Computed values

When the (0001) surface of AlRh2Si2 [P-3m1] is calculated with r2SCAN, the work function Φ is 4.9 eV.
When Zn8PdSc15O32 [C2/m] is calculated with r2SCAN (remark: the magnetic order is undecided), the maximum local magnetic moment is 0.54 μ_B, the magnetic polarization J is 0.02 T and the FM stabilisation energy against the most favourable competing order is 0.0 meV per magnetic atom.
We ran r2SCAN on the (112) surface of Ga7CuPr2 [P4mm] and found that its E_surf is 0.8 J/m².
When a neutral oxygen monovacancy (v_O) in V2Zn2BaO8 [P-3] (oxygen chemical potential at its upper limit) is calculated with r2SCAN+U, the ΔEf is 4.5 eV.
We ran r2SCAN+rVV10 on the (111) surface of ZnOsSc2 [Fm-3m] and found that its E_surf is 1.9 J/m².
When PtFe2 [I4/mmm] is calculated with r2SCAN, the maximum local magnetic moment is 3.06 μ_B, the magnetic polarization J is 1.89 T, the magnitude of the spin polarization at the Fermi level is 73 % and the FM stabilisation energy against the most favourable competing order is 14 meV per magnetic atom.
When NaTlS2O8 [C2/m] is calculated with r2SCAN+rVV10, the K0 is 40 GPa.
We ran r2SCAN+rVV10 on SnCaSe2 [I4_1/amd] and found that its crystallographic density Dx is 4.95 g/cm^3 and its energy of cohesion is 4.14 eV/atom.
We ran r2SCAN on Nb3AlC2 [P63/mmc] and found that its magnetic moment is 0.0 μB/atom.
When MgCaS2 [R-3m] is calculated with G0W0 from r2SCAN, the calculated G0W0 band gap is 4.76 eV.
When AlCo4Fe [P3m1] is calculated with r2SCAN, the modulus of elasticity in shear is 107 GPa and the Young's modulus (Y) is 269 GPa.
When a neutral tellurium monovacancy (VTe) in GaCuGeTe4 [I-4] is calculated with r2SCAN, the vacancy-induced Δμ_tot is 0.00 μ_B.
We ran r2SCAN+rVV10 on RbCs2SbCl6 [Fm-3m] and found that its crystallographic density Dx is 3.13 g/cm^3, its energy above the lowest-energy combination of other phases is 49 meV atom⁻¹ and its energy of cohesion is 3.15 eV/atom.
We ran r2SCAN on CuIrHf [Imma] and found that its crystallographic density Dx is 15.58 g/cm^3, its energy above the lowest-energy combination of other phases is 123 meV atom⁻¹, its energy of cohesion is 6.37 eV/atom and its density of states at the Fermi level is 0.37 per eV per atom.
When Ba4Si2O [P2_1/m] is calculated with r2SCAN, the volume per atom is 34 Å³/atom.
We ran r2SCAN on the (100) surface of Sn4Zr2Er3 [P2_1/c] and found that its work function Φ is 4.6 eV.
When cubic antiperovskite BiCa3N is calculated with r2SCAN, the crystallographic density Dx is 4.90 g/cm^3, the energy above the lowest-energy combination of other phases is -124 meV atom⁻¹ and the energy of cohesion is 3.89 eV/atom.
When C49 hafnium disilicide is calculated with PBEsol, the volume per atom is 16 Å³/atom. As measured, HfSi2 (Cmcm) has a volume of 16.23 Å³/atom (diffraction).
We ran r2SCAN on a neutral niobium monovacancy (VNb) in CdPt6Nb [P4/mmm] (niobium chemical potential at its upper limit) and found that its ΔEf is 4.0 eV.
When Co3Rh [P-6m2] is calculated with r2SCAN, the ΔHf is 0.1 eV/atom.
We ran r2SCAN on aluminium diboride (AlB2) [P6/mmm] and found that its crystallographic density Dx is 3.18 g/cm^3, its energy above the lowest-energy combination of other phases is 18 meV atom⁻¹, its energy of cohesion is 5.37 eV/atom and its density of states at the Fermi level is 0.12 per eV per atom. In experiments on it, the density is 3.19 g/cm³ (298 K).
When calcium metavanadate (CaV2O6) [C2/m] is calculated with HSE06 with spin-orbit coupling, the Eg,dir − Eg (HSE06+SOC) is 0.02 eV and the HSE06 band gap reduction due to spin-orbit coupling is 0.00 eV.
We ran r2SCAN on the (010) surface of TaSi15B8P8 [C2] (remark: may be polar) and found that its E_surf is 1.6 J/m².
We ran r2SCAN on Al2Ru3Ge4 [Cmcm] and found that its lowest formation energy of an AB + BA antisite defect pair is 0.20 eV.